DFT results

We ran HSEsol on a 2D sheet of ordered In₀.₅Ga₀.₅Se and found that its computed smallest valence-to-conduction band gap at the same k-point is 2.346 eV. When Ge₂SnC₃ in P3m1 is calculated with MACE-MPA-0 (machine-learned potential), the enthalpy of formation is 0.6 eV/atom. We ran DFT-PBE on Nb₂VN₃ in Immm (at 4.5 gigapascals) and found that its DOS near E_F (about ±0.2 eV) is 0.568 states/eV per atom, its spin polarisation in the vicinity of the Fermi level is 20.45 % and its largest local magnetic moment (spin contribution) is 0.836 μB. When rocksalt TiN (+3% uniaxial deformation along [001]) is calculated with PET-OMAD-S (machine-learned potential), the elastic strain energy is 12.74 meV/atom and the applied uniaxial stress (σ > 0 for tension) is 13.85 GPa. We ran MACE-MPA-0 (machine-learned potential) on Al2PAs in P3m1 (+3% biaxial strain in the (0001) plane, other dimensions held) (remark: without LO-TO splitting) and found that its top zone-centre optical mode is 357 cm-1. When 3C-GaP (strained +4.5% in shear between [110] and [001]) is calculated with DFT-r2SCAN, the frequency of the lowest Γ-point optical mode (negative values denote imaginary frequencies) is 358.7 cm-1. When TaSbO₅ in I4mm is calculated with MACE-MPA-0 (machine-learned potential), the atomic volume is 19 Å3/atom. In the lab, SrO (Fm-3m) shows a band gap of 5.77 eV. We ran DFT (LDA) on rock-salt SrO in Fm-3m and found that its computed electronic band gap is 3.1 eV. Measurements on PdSe (P42/mbc) find a volume of 19.50 Å³/atom (153 K, diffraction). When PdSe in P6₃/mmc is calculated with DFT-r2SCAN, the atomic volume is 18 Å3/atom. We ran DFT-PBEsol on HFeSe₂ in Pnnm ((001) in-plane biaxial strain of +2.4%) and found that its atomic volume is 14 Å3/atom. We ran DFT-PBE on VMo₃Ge₄Si₄ in Imm2 (under biaxial strain of +2.4% in the (001) plane, other dimensions fixed) and found that its DOS near E_F (about ±0.4 eV) is 0.315 states/eV per atom, its elastic strain energy is 20.18 meV/atom and its mean in-plane stress (negative in compression) is 8.984 GPa. We ran DFT-PBEsol on a 2D sheet of MoTe₂ (under an in-plane biaxial strain of +3.6%) and found that its ionization energy is 5.1 eV. When ordered InAs₀.₅Sb₀.₅ in P3m1 ((0001) in-plane biaxial strain of +2%) is calculated with SevenNet-l3i5 (machine-learned potential), the elastic strain energy is 5.750 meV/atom and the mean in-plane stress (negative in compression) is 1.372 GPa. We ran DFT-PBE on InSc₂AlO₆ in R3 ((0001) in-plane biaxial strain of +1%) (remark: doubtful: it includes the strain energy of another functional's geometry) and found that its elastic strain energy is -8.293 meV/atom. We ran optB88-vdW on SrCd2Sb2 in P-3m1 and found that its DOS near E_F (about ±0.2 eV) is 0.032 states/eV per atom. We ran HSE06@PBE on ordered InSe₀.₂₅S₀.₇₅ in P1 (under biaxial strain of +1.5% in the (001) plane, other dimensions fixed) and found that its computed smallest valence-to-conduction band gap at the same k-point is 2.142 eV.